Simulation summary

| Formula | Symmetry | System | Functional | Result | lab value |
|---|---|---|---|---|---|
| zinc blende cadmium selenide | - | - | DFT (PBE) | lattice constant a 6.202 Å; density 5.329 g/cm³; mean distance to the nearest neighbour 2.686 Å; shortest distance from Cd to its first shell of neighbours 2.686 Å; longest distance from Cd to its first shell of neighbours 2.686 Å | a = 6.05 Å (sphalerite, 298 K), density 5.674 g/cm³ (sphalerite) |
| tetragonal AgCu2AuSn2 intermetallic | I4mm | - | DFT (PBE) | lattice constant a 4.205 Å; lattice constant c 12.82 Å; density 9.805 g/cm³; mean distance to the nearest neighbour 2.726 Å; shortest distance from Cu to its first shell of neighbours 2.685 Å; longest distance from Cu to its first shell of neighbours 2.973 Å | - |
| NiSeO3F | P21/c | - | PBE+U | lattice constant a 4.869 Å; lattice constant b 5.328 Å; lattice constant c 12.61 Å; β of the conventional cell 108.8 ° | - |
| orthorhombic MnCoPtNi intermetallic | Pmmm | ε_biax = +3% in the (001) plane | DFT (PBEsol) | lattice constant a 3.696 Å; lattice constant b 3.718 Å; lattice constant c 3.581 Å; density 12.41 g/cm³; mean distance to the nearest neighbour 2.573 Å; shortest distance from Pt to its first shell of neighbours 2.573 Å | - |
| L10 NiFe | P4/mmm | - | DFT (PBEsol) | lattice constant a 2.473 Å; lattice constant c 3.525 Å; density 8.824 g/cm³; mean distance to the nearest neighbour 2.473 Å; shortest distance from Ni to its first shell of neighbours 2.473 Å; longest distance from Ni to its first shell of neighbours 2.483 Å | a = 2.533, c = 3.582 Å (diffraction); NiFe (tetrataenite, P4/mmm): density 8.275 g/cm³ (calculated from cell) |
| monoclinic GeSi3C3Sn | Cm | ε_biax = -0.5% in the (100) plane | DFT (r2SCAN) | lattice constant a 11.09 Å; lattice constant b 3.347 Å; lattice constant c 5.990 Å; density 4.719 g/cm³; mean distance to the nearest neighbour 1.980 Å; shortest distance from Ge to its first shell of neighbours 2.265 Å | - |
| La2Mn2O3Se2 | I4/mmm | no spin | DFT (PBE) | lattice constant a 3.983 Å; lattice constant c 18.04 Å; density 6.890 g/cm³; mean distance to the nearest neighbour 2.279 Å | La2Mn2O3Se2 (I4/mmm): a = 4.139 Å (powder, 295 K, combined X-ray and neutron Rietveld refinement) |
| orthorhombic BaCr2F10 (barium chromium fluoride) | Fmm2 | - | PBE+U | lattice constant a 7.405 Å; lattice constant b 10.90 Å; lattice constant c 10.88 Å | - |
| tetragonal SrAl2TiO6 (strontium aluminum titanium oxide) | P4/mmm | - | DFT (r2SCAN) | lattice constant a 3.665 Å; lattice constant c 7.307 Å; density 4.830 g/cm³; mean distance to the nearest neighbour 1.960 Å | - |
| hexagonal W3NbS8 (tungsten niobium sulfide) | P-6m2 | ε_biax = +3% in the (0001) plane | PBE+D3(BJ) | lattice constant a 3.284 Å; lattice constant c 23.89 Å; density 6.707 g/cm³; mean distance to the nearest neighbour 2.442 Å; shortest distance from W to its first shell of neighbours 2.435 Å; longest distance from W to its first shell of neighbours 2.436 Å | - |
| trigonal CoCu4Si3 (cobalt copper silicide) | P-31m | - | DFT (PBE) | lattice constant a 6.888 Å; lattice constant c 4.860 Å | - |
| orthorhombic YbSi (ytterbium silicide) | Cmcm | ε_biax = +2% in the (100) plane | DFT (PBE) | lattice constant a 4.447 Å; lattice constant b 10.88 Å; lattice constant c 3.954 Å; density 6.985 g/cm³; mean distance to the nearest neighbour 2.772 Å; shortest distance from Yb to its first shell of neighbours 3.074 Å | YbSi (Cmcm): a = 4.19, c = 3.77 Å (on the paper's own axes); unstrained YbSi (Cmcm): density 8.169 g/cm³ (X-ray) |